Simulation summary

Compound & Space group & System & observed & Functional & Remark & Result \\
\hline
La3Y2ScTe6 & C2/m & neutral Sc-on-Y antisite, 36-atom cell & - & DFT (PBEsol) & - & density of states within about 0.4 eV of the Fermi energy 0.677 states/eV per atom \\
GaAlCu$_{4}$Ni$_{6}$ & C2/m & - & - & HSE06 hybrid DFT & - & volume 11.3 Å^3/atom \\
Ni$_{2}$Cu$_{3}$CoMn$_{2}$ & Fmmm & - & - & DFT (PBEsol) & - & density of states within about 0.4 eV of the Fermi energy 0.723 states/eV per atom; spin polarization around the Fermi energy 14.54 %; largest local spin magnetic moment μ$_{spin}$ 3.281 μB; E$_{mix}$ (ref. MnCo$_{2}$Ni and MnCu$_{2}$Ni, both P4/mmm) 6.230 meV atom⁻¹ \\
Ni$_{2}$VSi$_{3}$ & P$\bar{4}$m2 & neutral Si vacancy defect ($\mathrm{Va_{Si}}$) (site 3 of 3), 24-atom supercell, elemental reference states & - & r2SCAN meta-GGA & doubtful: it includes the strain energy of another functional's geometry & formation energy E$_{f}$ 2.09 eV \\
PbIn$_{2}$CaBr$_{6}$ & R3 & neutral Br vacancy defect ($\mathrm{v_{Br}}$) (site 1 of 2), 30-site supercell & - & r2SCAN meta-GGA & - & mean radial shift ⟨Δr⟩ of the defect's first neighbours (negative if inward) -0.142 angstrom; maximum host-atom displacement 0.557 angstrom \\
(001)-oriented TlKCl$_{4}$ surface & I4$_{1}$/a & 3.8 Å thick film & - & DFT (PBEsol) & - & ionization potential 7.81 eV \\
Ba2CaPbTi4O12 & Fmm2 & - & - & PBEsol+U & doubtful: it includes the strain energy of another functional's geometry & E$_{mix}$ (ref. BaPbTi$_{2}$O$_{6}$ and BaCaTi$_{2}$O$_{6}$, both Pmm2) 0.819 meV atom⁻¹ \\
wurtzite zinc selenide & P6$_{3}$mc & W replacing Zn ($\mathrm{W_{Zn}}$), substitution level 1/18 & undoped ZnSe (wurtzite, P63mc): band gap 2.8 eV (0 K, direct) & DFT-LDA & doubtful: the moment doesn't fit the electron count, so bands are partly filled on this k-mesh & calculated largest eigenvalue gap in the neighborhood of the Fermi level 1.015 eV; calculated E$_{LUMO}$ − E$_{HOMO}$ 0.000 eV \\
SnCa$_{4}$P & P4/mmm & neutral P vacancy defect ($\mathrm{v_{P}}$), 24-atom supercell, elemental reference states & - & PET-OMAD-S (machine-learned potential) & - & formation energy E$_{f}$ 3.65 eV \\
(11$\bar{2}$0)-oriented Ga$_{2}$Zn$_{2}$Ca$_{2}$Sr surface & R$\bar{3}$m & 6.7 Å thick film & - & DFT-LDA & doubtful: it includes the strain energy of another functional's geometry & γ$_{surf}$ 1.16 J/m^2 \\
PtTiS$_{4}$ & P$\bar{3}$m1 & - & - & rVV10 & - & density of states within about 0.4 eV of the Fermi energy 0.261 states/eV per atom \\
Al$_{3}$CuY$_{2}$ & Cm & - & - & DFT-LDA & - & density of states within about 0.2 eV of the Fermi energy 0.689 states/eV per atom \\
(001)-oriented InCu$_{3}$Ag surface & P$\bar{1}$ & 6.1 Å thick film & - & DFT-LDA & doubtful: it includes the strain energy of another functional's geometry & γ$_{surf}$ 1.20 J/m^2 \\
Sc3Pt3CuGe2 & P31m & Zr substituting for Sc, 1 in 9 & - & r2SCAN meta-GGA & - & lattice parameter a 6.607 angstrom; c lattice constant 3.964 angstrom; mean dopant–neighbour distance over the 11 closest atoms 2.934 angstrom; change in average atomic volume 0.123 % \\
(100)-oriented LiRbCl$_{2}$ surface & Cmcm & 4.1 Å thick film & - & PET-OMat-S+D3(BJ) (machine-learned potential) & - & γ$_{surf}$ 0.31 J/m^2 \\
Ba2YTaO6 & I4/m & - & Ba2YTaO6 (Fm-3m): band gap 4.6 eV (powder, diffuse reflectance) & HSE06 hybrid DFT & - & calculated E$_{gap}$ 5.11 eV \\
1T-niobium disulfide & P$\bar{3}$m1 & O replacing S ($\mathrm{O_{S}}$), substitution level 1/18 & - & DFT-LDA & doubtful: it includes the strain energy of another functional's geometry & substitutional energy -2.09 eV \\
Al$_{3}$FeY$_{3}$Si$_{2}$ & P$\bar{6}$2m & - & - & r2SCAN+rVV10 & - & density of states within about 0.4 eV of the Fermi energy 0.443 states/eV per atom \\
Hg$_{2}$MgS$_{3}$ & Cm & - & - & optB88-vdW & doubtful: it includes the strain energy of another functional's geometry & formation energy per atom -0.66 eV atom⁻¹ \\
PbIn$_{2}$Cl$_{2}$Br$_{2}$ & P$\bar{1}$ & Sn replacing Pb ($\mathrm{Sn_{Pb}}$), substitution level 1/5 & - & rVV10 & - & lattice parameter a 4.308 angstrom; cell length b 7.339 angstrom; c lattice constant 8.317 angstrom; mean dopant–neighbour distance over the 6 closest atoms 2.911 angstrom; change in average atomic volume -0.653 % \\
CuLaO$_{3}$ & R$\bar{3}$c & - & - & BEEF-vdW & - & reflectance at 589 nm 44.03 %; refractive index at a wavelength of 589 nm 1.313; extinction coefficient κ (λ = 589 nm) 2.009; refractive index at a wavelength of 193 nm 2.352; extinction coefficient κ (λ = 193 nm) 0.404 \\
(10$\bar{1}$0)-oriented KCs$_{2}$I$_{3}$ surface & P$\bar{3}$m1 & 13.6 Å thick film & - & DFT-LDA & - & ionization potential 5.19 eV \\
Hf2NbSb & P4/mmm & Ti substituting for Nb, 1 in 8 & - & SevenNet-l3i5 (machine-learned potential) & - & substitutional energy -0.19 eV \\
(100)-oriented AlIn$_{4}$P$_{4}$Sb surface & I$\bar{4}$m2 & 8.4 Å thick film & - & MS0 & - & calculated E$_{gap}$ 0.78 eV \\
L12 Pd$_{3}$Ti & - & Ta replacing Ti ($\mathrm{Ta_{Ti}}$), substitution level 1/8 & - & optB88-vdW & doubtful: it includes the strain energy of another functional's geometry & substitutional energy 1.05 eV \\
TiZrBa$_{2}$O$_{6}$ & P4mm & Bi replacing Zr ($\mathrm{Bi_{Zr}}$), substitution level 1/4 & - & r2SCAN+D3(BJ) & - & largest local spin magnetic moment μ$_{spin}$ 0.172 μB \\
NbTi$_{5}$C$_{2}$As$_{2}$ & Amm2 & - & - & r2SCAN meta-GGA & - & formation energy per atom -1.01 eV atom⁻¹ \\
(311)-oriented Cu3Au-type Pt$_{3}$Mn surface & - & 4.7 Å thick film & - & HSE06 hybrid DFT & - & calculated E$_{gap}$ 0.00 eV \\
PtHfS$_{2}$Se$_{2}$ & P3m1 & As replacing Se ($\mathrm{As_{Se}}$) (next to 3 Pt), substitution level 1/8 & - & HSE06+D3(BJ) & - & substitutional energy 0.99 eV \\
rock-salt gallium telluride & Fm$\bar{3}$m & In replacing Ga ($\mathrm{In_{Ga}}$), substitution level 1/27 & - & HSE06 hybrid DFT & doubtful & density of states within about 0.4 eV of the Fermi energy 0.430 states/eV per atom \\
PdK$_{3}$H$_{5}$ & P4/mbm & neutral Pd vacancy defect ($\mathrm{v_{Pd}}$), 36-atom supercell, elemental reference states & - & MACE-MPA-0+D3(BJ) (machine-learned potential) & - & formation energy E$_{f}$ 1.96 eV \\
Ru$_{4}$Cr$_{3}$V & Im$\bar{3}$m & - & - & DFT (PBEsol) & doubtful: the cell and its end members may not have kept one structure & E$_{mix}$ (ref. VRu and CrRu, both Pm$\bar{3}$m) -14.82 meV atom⁻¹ \\